HfTiGe2O8 (space group I-4), at 2 GPa; DFT (r2SCAN); unit-cell parameter a: 4.766 Å; unit-cell edge length c: 10.36 Å; mass per unit volume: 7.049 g cm⁻³; average nearest-neighbour interatomic distance: 1.817 Å; min. Hf–1NN distance: 2.089 Å; d_max from Hf to its first coordination shell: 2.257 Å
VSnS2Se2 (space group P-3m1); r2SCAN+rVV10; unit-cell parameter a: 3.556 Å; unit-cell edge length c: 12.05 Å; mass per unit volume: 4.931 g cm⁻³; average nearest-neighbour interatomic distance: 2.536 Å
CoCuSn2 (space group P-3m1); DFT (r2SCAN); unit-cell parameter a: 4.003 Å; unit-cell edge length c: 5.066 Å; mass per unit volume: 8.502 g cm⁻³; average nearest-neighbour interatomic distance: 2.557 Å; mean separation ⟨d⟩ between cobalt and its 8 closest neighbors: 2.569 Å
CuBiW2O8 (space group P1), +0.5% biaxial strain in the (001) plane; DFT (PBEsol); unit-cell parameter a: 5.034 Å; lattice parameter b: 6.052 Å; unit-cell edge length c: 6.142 Å; mass per unit volume: 7.987 g cm⁻³; average nearest-neighbour interatomic distance: 1.874 Å; min. Cu–1NN distance: 1.834 Å; vs measured: CuBiW2O8 (P1): a = 6.074, b = 6.083, c = 5.006 Å (crystal structure determination, on the paper's own axes)
Y2ZrN3 (space group No. 164), at 4 GPa; DFT (r2SCAN); unit-cell parameter a: 3.345 Å; unit-cell edge length c: 8.267 Å; mass per unit volume: 6.449 g cm⁻³; average nearest-neighbour interatomic distance: 2.344 Å; min. Y–1NN distance: 2.386 Å; d_max from Y to its first coordination shell: 2.434 Å
NbZr2C (space group No. 63), +2% biaxial strain in the (010) plane; DFT (PBEsol); unit-cell parameter a: 3.200 Å; lattice parameter b: 10.75 Å; unit-cell edge length c: 7.728 Å; mass per unit volume: 7.181 g cm⁻³; average nearest-neighbour interatomic distance: 2.358 Å; min. C–1NN distance: 2.203 Å
NbCoSi (space group F-43m), +4.5% uniaxial strain along [111]; DFT (r2SCAN); unit-cell parameter a: 5.639 Å; mass per unit volume: 6.679 g cm⁻³; average nearest-neighbour interatomic distance: 2.412 Å; min. Si–1NN distance: 2.409 Å; d_max from Si to its first coordination shell: 2.538 Å; average transverse strain: -1.132 %
Sc2Ni2Si (space group No. 71); DFT (r2SCAN); unit-cell parameter a: 3.909 Å; lattice parameter b: 4.971 Å; unit-cell edge length c: 7.856 Å; mass per unit volume: 5.120 g cm⁻³; average nearest-neighbour interatomic distance: 2.483 Å; min. Ni–1NN distance: 2.338 Å
Sc2Mn3Sn (space group C2/m); DFT (r2SCAN); unit-cell parameter a: 8.094 Å; lattice parameter b: 4.675 Å; unit-cell edge length c: 5.876 Å; mass per unit volume: 5.578 g cm⁻³; average nearest-neighbour interatomic distance: 2.865 Å; mean separation ⟨d⟩ between manganese and its 8 closest neighbors: 2.888 Å
Ca2BiSb2 (space group Immm), -1.2% biaxial strain in the (100) plane; DFT (r2SCAN); unit-cell parameter a: 4.415 Å; lattice parameter b: 7.669 Å; unit-cell edge length c: 8.886 Å; mass per unit volume: 5.880 g cm⁻³; average nearest-neighbour interatomic distance: 3.190 Å; min. Sb–1NN distance: 3.058 Å
Pb2ZnO2I2 (space group No. 12); r2SCAN+rVV10; unit-cell parameter a: 11.80 Å; lattice parameter b: 4.025 Å; unit-cell edge length c: 8.262 Å; mass per unit volume: 7.608 g cm⁻³; average nearest-neighbour interatomic distance: 2.359 Å; lattice angle β of the conventional cell: 121.6 degrees
C6H4ClNO2 (space group No. 1); r2SCAN+D3(BJ); unit-cell parameter a: 3.646 Å; lattice parameter b: 6.897 Å; unit-cell edge length c: 6.988 Å; mass per unit volume: 1.723 g cm⁻³; average nearest-neighbour interatomic distance: 1.204 Å; min. N–1NN distance: 1.329 Å; vs measured: a = 3.678, b = 6.937, c = 7.037 Å (single crystal, 90 K, single-crystal X-ray diffraction, on the paper's own axes)